Simulation summary

Calculations on tetragonal CsPb2Br5 with r²SCANh yield a bulk modulus B0 of 14 GPa. In experiments on it, the bulk modulus is 11.5 GPa (tetragonal layered, high-pressure diffraction). With HSE06, we obtain for rock-salt TbN (remark: 4f levels left out) a calculated band gap of 0.79 eV. With HSEsol, we obtain for antifluorite K2O a unit-cell parameter a of 6.295 Å. Experimentally, it has a = 6.436 Å (anti-fluorite, 298 K). With r²SCAN+rVV10, we obtain for B6P [R-3m, No. 166] a cohesive energy per atom of 6.23 eV/atom.